GaAs (gallium arsenide) (at 4 GPa) was studied in GW (G₀W₀@PBE), where its theoretical band gap Eg equals 1.46 eV. Experimentally, GaAs (zincblende, F-43m) at ambient pressure has a band gap of 1.42 eV (300 K, spectroscopic ellipsometry).

Within revPBE, tetragonal HfRuNiSi2 [I-4m2] is found to have a theoretical band gap Eg of 0.00 eV.

tetragonal Be2SeS [P-4m2] (2 + 2 superlattice) was studied in PBEsol+SOC, where its theoretical band gap Eg equals 2.38 eV.

Al (aluminum) (+1.6% biaxial strain in the (111) plane) was studied in GGA-PBEsol, where its theoretical band gap Eg equals 0.00 eV. Measurements on unstrained Al (Fm-3m) find a band gap of 0 eV (a metal, no gap).